BaAl2Fe2O7 (P6_3/m), at 4.5 GPa / TASK / calculated Eg 2.0 eV
Sc2Cu6Ge (C2/m) / rSCAN / calculated Eg 0.0 eV
Co4Pt5Cu (P4/mmm), +2% biaxial strain in the (001) plane / PBEsol / calculated Eg 0.0 eV
CaZn (Pnma) / HSE06 / calculated Eg 0.0 eV
In7Te10 (R32) / r2SCANh / calculated Eg 1.9 eV
Mg4Sn3 (Immm), +3.6% shear strain between [100] and [010] / r2SCAN / calculated Eg 0.0 eV
C5H4P2O3Se2 (P-1) / HSE06+D3 / calculated Eg 2.6 eV
sodium hexafluorotantalate (NaTaF6) (Fm-3m), +2% biaxial strain in the (111) plane / PBEsol / calculated Eg 6.5 eV
PbGe9 (I-4m2) / mBEEF / calculated Eg 0.0 eV
9R-ZnS (R3m) / HSE06 / calculated Eg 3.3 eV; vs experiment: ZnS (phase not stated): band gap 3.54 eV (298 K)
FeNi7B4 (Cmm2), +1.5% shear strain between [001] and [010] / r2SCAN / calculated Eg 0.0 eV
Cd6HfO8 (Fm-3m), at 2 GPa / HSE06 / calculated Eg 1.6 eV
CdAlPTe (R3m) / MVS / calculated Eg 1.6 eV
Fr4K2ICl5 (P-3m1) / HSEsol / calculated Eg 4.3 eV
SnSi3Sb4S4 (P1), on the lattice of SnSi3As4S4 / M06-HF / calculated Eg 4.7 eV
HfSeTe (I2_12_12_1) / evGW@r2SCAN / calculated Eg 2.8 eV
Ti4RuAu (P4/mmm), +3.6% uniaxial strain along [001] / HSE06 / calculated Eg 0.0 eV
SrCa3Cu4 (P3m1), +2% uniaxial strain along [1-100], other dimensions held / LDA / calculated Eg 0.0 eV
Sr2BiSbO6 (R-3), at 4 GPa / rSCAN / calculated Eg 2.8 eV
Zr3TiSe8 (Cmmm) / AM05 / calculated Eg 0.0 eV
SrNbNO2 (P4mm) / HSE06 / calculated Eg 3.1 eV; vs experiment: SrNbNO2 (alloy, I4/mcm): band gap 1.9 eV (optical absorption edge)
FeCSi (C2/m) / PBEsol (remark: not the ground state) / calculated Eg 0.0 eV
C20H16Br2 (P-1), +1.5% biaxial strain in the (001) plane, other dimensions held / r2SCAN+rVV10 / calculated Eg 3.3 eV
Sn2PtS3Se3 (P3m1), at 1.5 GPa / optPBE-vdW (remark: doubtful: the gap is so narrow that the bands may be crossed or inverted) / calculated Eg 0.1 eV